HSE06 predicts that Ni₅Co₅Fe₂ (No. 12) ((010) in-plane biaxial strain of +1%) has a magnetic moment of 1.66 μB per atom.
PBEsol gives CoCa₂O₃ (No. 12) (remark: not the ground state) an average volume per atom of 12.0 Å^3/atom. When CoCa2O3 (Cm) is measured, the volume is 19.71 Å³/atom (diffraction).
MACE-MPA-0 (machine-learned potential) predicts that GaFeMnW (No. 93) has a Hill-averaged shear modulus G_H of 75.82 GPa, a Hill Young's modulus E_H of 198.1 GPa, an ω_max(Γ) of the simulation cell of 238.5 cm^-1, an E − E(F4̄3m ordering) of 29.04 meV atom⁻¹, a VRH Poisson's ratio of 0.306 and a v_L (polycrystal) of 4.846 km/s.
HISS predicts that L12 TiPd3 (Pm-3m) has an elastic stiffness constant C44 of 114.5 GPa, a VRH Poisson's ratio of 0.308, a v_L (polycrystal) of 5.559 km/s, a v_t (polycrystal) of 2.926 km/s and a Debye temperature from elastic constants of 398.7 K.
HSE06 predicts that AlBi₂S₄I (No. 12) ((001) in-plane biaxial strain of -2%) has a calculated band gap E_g of 1.96 eV.
HSE06 gives AlO (No. 44) a longest Al–neighbour distance in the first coordination sphere of 1.814 Å.
HSE06+BSE predicts that ScTlO₂ (No. 46) has an index of refraction n at a wavelength of 589 nm accounting for electron-hole attraction of 2.468.
PBEsol+SOC predicts that Co3Si (Pm-3m) (spins alternating (111) planes) has a magnetic moment of 0.00 μB per atom.
r2SCAN predicts that BaBF₅ (No. 31) has a median of the optical transition energies of 17.76 eV.
HSE06 predicts that AlWO₄ (No. 65) has a mean density of states in a window of roughly ±0.2 eV centred on E_F of 0.056 states/eV per atom.
PBEsol gives Al₄Ag₃InCo₂ (No. 38) a mean density of states in a window of roughly ±0.2 eV centred on E_F of 0.372 states/eV per atom, a spin polarization ratio near the Fermi energy of -9.24 % and a maximum local spin moment of 0.433 μB.
HSE06 gives Pt₂K₂RbCsTe₄ (No. 5) ((010) in-plane biaxial strain of +0.5%) a lattice parameter a of 9.169 Å, a lattice parameter b of 10.73 Å, a lattice constant c of 8.073 Å, a volumetric mass density of 5.580 g/cm3, an average nearest-neighbour interatomic distance of 3.042 Å and a shortest Pt–X distance (X in the first shell) of 2.649 Å.
HSE06 predicts that Al₂Ga₃P₂Sb₃ (No. 119) (sheared by +3% between the [110] and [001] axes) has a calculated direct band gap of 0.913 eV, a strain energy of 3.549 meV atom⁻¹ and a τ_shear of 1.497 GPa.
HSE06 predicts that Ca₂SeF₂ (No. 164) has an elastic stiffness constant C33 of 125.6 GPa, an elastic stiffness constant C44 of 44.02 GPa, a VRH Poisson's ratio of 0.256, a v_L (polycrystal) of 5.596 km/s, a v_t (polycrystal) of 3.207 km/s and a Debye temperature from elastic constants of 400.1 K.
r2SCAN predicts that ScBa₂S₄ (No. 139) has an average volume per atom of 27.6 Å^3/atom.
MACE-MPA-0 (machine-learned potential) predicts that V₂TaZrO₆ (No. 146) has a bulk modulus of 176 GPa.